Simulation summary

Rb4HgP2 in R-3m by HSE (remark: without LO-TO splitting) -> highest optical phonon frequency at Γ 325 1/cm
triclinic Ba2CaB2Se4S2 in P-1, triclinic by r²SCAN (remark: without LO-TO splitting) -> highest optical phonon frequency at Γ 826 1/cm
cubic Ba2SnBiO6 in Fm-3m, cubic by MACE-MPA-0 (machine-learned potential) (remark: without LO-TO splitting) -> highest optical phonon frequency at Γ 627 1/cm
cubic IrZn6 in Fm-3m, cubic by PET-MAD-S 1.6 (machine-learned potential) (remark: without LO-TO splitting) -> highest optical phonon frequency at Γ 261 1/cm
rhombohedral SnZnSe2 in R3m, rhombohedral, at 1 GPa by PET-OMat-S+D3(BJ) (machine-learned potential) (remark: without LO-TO splitting) -> highest optical phonon frequency at Γ 241 1/cm
CsVCl6 in R-3 by BEEF-vdW (remark: without LO-TO splitting) -> highest optical phonon frequency at Γ 326 1/cm
orthorhombic Hf2SSeTe2 in Imm2, orthorhombic by MACE-MPA-0 (machine-learned potential) (remark: without LO-TO splitting) -> highest optical phonon frequency at Γ 234 1/cm
rhombohedral LiH in R3m, rhombohedral, -4.5% biaxial strain in the (0001) plane, other dimensions held by GGA-PBEsol (remark: without LO-TO splitting) -> highest optical phonon frequency at Γ 1183 1/cm; vs lab value: unstrained LiH (Fm-3m): highest zone-centre phonon 590.4 cm⁻¹ (zone-centre TO phonon)
orthorhombic Si2CN4 in Aea2, orthorhombic by HISS (remark: without LO-TO splitting) -> highest optical phonon frequency at Γ 2394 1/cm
cubic TiMnRhGe in F-43m, cubic by optB88-vdW (remark: without LO-TO splitting) -> highest optical phonon frequency at Γ 247 1/cm
cubic TiMnRhSi in F-43m, cubic by HISS (remark: without LO-TO splitting) -> highest optical phonon frequency at Γ 325 1/cm
monoclinic Ag2HgSiS2Se2 in C2, monoclinic by vdW-DF2 (remark: without LO-TO splitting) -> highest optical phonon frequency at Γ 444 1/cm